First-principles data

1. WC (No. 225): PET-OMAD-S (machine-learned potential) volume 10.3 Å³/atom [observed: WC (P-6m2): volume 10.32 Å³/atom (diffraction)]
2. NiPtFe₆ (No. 187): EAM (force field) volume 11.6 Å³/atom
3. TaSbO5 (Pm): MACE-MPA-0 (machine-learned potential) (remark: doubtful) volume 14.2 Å³/atom
4. FeMnNi₂ (No. 123): MEAM (force field) (remark: doubtful: it relaxed to a cell whose proportions differ from the given one's by over 8%) volume 11.6 Å³/atom
5. Ga₃P₂As (No. 44): DFT-LDA volume 20.8 Å³/atom
6. ordered PTa₀.₅Nb₀.₅O₄ (No. 71): GGA-PBE volume 9.8 Å³/atom
7. ordered Sn₀.₂₅Si₀.₇₅ (No. 156): GFN1-xTB (tight binding) volume 24.1 Å³/atom
8. HfTi₂CN₂ (No. 5): r²SCAN volume 10.5 Å³/atom
9. Cs2TeI6 (Fm-3m): GGA-PBEsol volume 43.3 Å³/atom
10. GaNb₆Ge (No. 200): r²SCAN volume 17.1 Å³/atom
11. ordered In₀.₆Ga₀.₂Al₀.₂P (No. 44): GGA-PBEsol volume 23.2 Å³/atom
12. antifluorite Na2S (Fm-3m): GGA-PBE volume 24.0 Å³/atom [observed: volume 23.39 Å³/atom (diffraction)]
13. Al₂Ni (No. 11): PET-OMat-S (machine-learned potential) volume 13.6 Å³/atom
14. TiSc₂N₃ (No. 71): GGA-PBE volume 10.8 Å³/atom
15. ordered Ta₀.₅Nb₂.₅CN₂ (No. 8): GGA-PBE volume 11.8 Å³/atom
16. KCsGeF₆ (No. 156): PET-MAD-S 1.6+D3(BJ) (machine-learned potential) volume 16.3 Å³/atom
17. Li₃Si₂ (No. 127): GGA-PBE volume 15.9 Å³/atom
18. ordered Cd₀.₅Hg₀.₅Te (No. 156): PET-MAD-S 1.6 (machine-learned potential) volume 35.4 Å³/atom
19. orthorhombic BaCl2 (Pnma): PBE+D3(BJ) volume 29.9 Å³/atom [observed: volume 29.24 Å³/atom (diffraction)]
20. InCdScO₄ (No. 160): r²SCAN+D3(BJ) volume 13.6 Å³/atom
21. wulfenite (PbMoO4) (I41/a): GGA-PBEsol volume 14.7 Å³/atom [observed: volume 14.88 Å³/atom (diffraction)]
22. W₂CuLi₂O₈ (No. 2): SevenNet-0 (machine-learned potential) volume 11.4 Å³/atom [observed: volume 10.64 Å³/atom (diffraction)]
23. ordered YSc₀.₅In₀.₅N₂ (No. 8): MACE-MPA-0 (machine-learned potential) volume 13.5 Å³/atom
24. YCl₃ (No. 12): PET-OMAD-S+D3(BJ) (machine-learned potential) volume 28.2 Å³/atom [observed: volume 31.05 Å³/atom (diffraction)]